Simulation summary

Calculations on Ba7 Cl16 Pb1 (Pm) with r2SCAN+rVV10 yield a V/N of 29 A^3/atom.
With r2SCAN, we obtain for Al1 Ni2 Si3 (C2221) a V/N of 13 A^3/atom.
Calculations on Os1 Ta1 V1 (P3m1) with r2SCAN yield a V/N of 15 A^3/atom.
Calculations on BaSn2P2 (R-3m) with r2SCAN+rVV10 yield a V/N of 27 A^3/atom.
With PBE0, we obtain for Cd1 Mg5 O12 Te2 (P1) a V/N of 11 A^3/atom.
With r2SCAN, we obtain for Li6 Mg2 Si3 (Immm) a V/N of 17 A^3/atom.
With r2SCAN, we obtain for Ba1 K3 Mg1 Si1 (P4/nmm) a V/N of 52 A^3/atom.
With vdW-DF3-opt2, we obtain for SbOI (antimonyl iodide) (P4/nmm) a V/N of 23 A^3/atom.
Calculations on Cl3 In1 Sn1 (Pnma) with r2SCAN+rVV10 yield a V/N of 28 A^3/atom.
Calculations on Ge3 Th1 (Cmcm) with r2SCAN+rVV10 yield a V/N of 22 A^3/atom.
Calculations on KAgCO3 (potassium silver carbonate) (P-6) with HSE06+D3 yield a V/N of 15 A^3/atom. Measurements on KAgCO3 (Ibca) find a volume of 14.58 Å³/atom (293 K, diffraction).
With r2SCAN, we obtain for C4 Cd1 Mg1 N4 S4 (P21) a V/N of 29 A^3/atom.
With r2SCAN, we obtain for B4 N4 P4 Se3 (C2/m) a V/N of 21 A^3/atom.
Calculations on BaLaO(BO3) (P-6m2) with r2SCAN yield a V/N of 16 A^3/atom.
Calculations on As1 Mg2 Rh1 (F-43m) with PBEsol yield a V/N of 16 A^3/atom.
With r2SCAN, we obtain for In1 Li3 P2 (I-42d) a V/N of 18 A^3/atom.
With optB86b-vdW, we obtain for Cu1 Pd1 Te3 (R3m) a V/N of 25 A^3/atom.
With PBEsol, we obtain for Ac3 In1 (Pm-3m) a V/N of 36 A^3/atom.
With r2SCAN+rVV10, we obtain for Al1 Li2 S4 Tl1 (I-42m) a V/N of 21 A^3/atom.
Calculations on PbTeO3 (lead tellurite) (R3m) with r2SCAN yield a V/N of 20 A^3/atom. In the lab, PbTeO3 (C2/c) shows a volume of 17.46 Å³/atom (295 K, diffraction).
With r2SCAN+rVV10, we obtain for TiO(OH)2 (metatitanic acid) (Amm2) a V/N of 9 A^3/atom.
With r2SCAN+rVV10, we obtain for Bi13 I6 Ni4 (P2/m) a V/N of 33 A^3/atom.
With r2SCAN+rVV10, we obtain for F12 Hg3 Rb2 Sn2 (R-3) a V/N of 17 A^3/atom.
Calculations on O6 Rh1 Sc3 (C2/m) with r2SCAN+rVV10 yield a V/N of 12 A^3/atom.